Simulation summary

- tetragonal Cu2La2O2SSe (No. 99): GGA-PBEsol hole mass (harmonic mean over directions) 0.619 m_e
- cubic BaSi2, neutral barium self-interstitial, 24-site supercell: GGA-PBEsol theoretical gap between filled and empty levels 0.000 eV
- tetragonal Ca2YZn3(110) (No. 123), 5.0-Å-thick slab: HSE density of states within about 0.2 eV of the Fermi level 0.559 states/eV per atom
- rock salt HfN (No. 225), substitutional antimony impurity at the hafnium site, sublattice concentration 1/27: vdW-DF-C09 density of states within about 0.4 eV of the Fermi level 0.284 states/eV per atom
- tetragonal NbAu2 (No. 139), substitutional zirconium impurity at the niobium site, sublattice concentration 1/9: r²SCAN+D3(BJ)-ATM density of states within about 0.4 eV of the Fermi level 0.629 states/eV per atom
- triclinic KB2BiO6 (No. 2): HSE volume 13.5 Å³ per atom
- tetragonal V5GaB2 (No. 140), neutral boron vacancy, supercell size: 32 atoms, reference: pure elements: GGA-PBEsol formation energy 3.61 eV
- orthorhombic NiPt (No. 26): r²SCAN density of states within about 0.4 eV of the Fermi level 1.036 states/eV per atom, spin polarisation near the Fermi level -54.65 %, largest spin moment on one atom 1.029 μB [lab value: Ni0.5Pt0.5 (alloy, Fm-3m): ordered moment = 0.28 μB (for Ni, magnetic diffuse neutron scattering)]
- double perovskite Bi2MnNiO6 (No. 14), neutral nickel vacancy, supercell size: 40 atoms, reference: pure elements: r²SCAN formation energy 2.92 eV
- monoclinic Hf2S3Se (No. 6), 2D sheet, number of layers: 2: r²SCAN+D3(BJ) ionization potential 6.33 eV
- monoclinic Sr4Mg2Bi3P (No. 8): PET-OMat-S (machine-learned potential) volume 34.3 Å³ per atom
- monoclinic K2PdF4(110) (No. 12), 5.0-Å-thick slab: GGA-PBEsol electron affinity 2.44 eV
- orthorhombic CaPtAl (No. 57), neutral platinum antisite on the aluminum site, supercell size: 24 atoms, reference: pure elements: BEEF-vdW (remark: doubtful: it includes the strain energy of another functional's geometry) formation energy 0.07 eV
- monoclinic SnGe3Te4 (No. 6), neutral hydrogen interstitial, 32-site supercell: HSE theoretical gap between filled and empty levels 0.000 eV
- orthorhombic Cs5Nb2S4Cl9 (No. 71): HSE theoretical widest gap near the Fermi level 2.879 eV, theoretical gap between filled and empty levels 2.879 eV
- CdSn2Te3 (I4/mmm), Bi substituting for Sn, 1 in 10: HSE density of states within about 0.4 eV of the Fermi level 0.147 states/eV per atom
- tetragonal Au8Ge(110) (No. 139), 18.5-Å-thick slab: HSE03 work function 4.83 eV
- cubic Ag2MoO4: DFT-LDA (remark: doubtful: it includes the strain energy of another functional's geometry) formation energy -1.32 eV per atom [lab value: formation enthalpy = -840.9 kJ/mol]
- MgSc3Pt2 (Pmc21), Hf substituting for Sc (site 1 of 3), 1 in 12: r²SCAN+SOC density of states within about 0.4 eV of the Fermi level 0.716 states/eV per atom
- Ca3PbH2 (Cmcm), (110) surface, 6.9 Å film: BEEF-vdW theoretical band gap 0.00 eV
- trigonal Hf2TiC3 (No. 164): r²SCAN+SOC density of states within about 0.4 eV of the Fermi level 0.137 states/eV per atom
- VIr3 (Pm-3m), Pd substituting for Ir, 1 in 24: GGA-PBEsol density of states within about 0.4 eV of the Fermi level 0.690 states/eV per atom
- GdTaO4 (P2/c), La substituting for Ta, 1 in 4: HSE (remark: doubtful: it includes the strain energy of another functional's geometry) substitution energy 5.72 eV
- corundum-type In2O3, substitutional rhenium impurity at the indium site, sublattice concentration 1/16: mBEEF (remark: doubtful: the moment doesn't fit the electron count, so bands are partly filled on this k-mesh) net spin moment of the cell 2.965 μB, largest spin moment on one atom 2.420 μB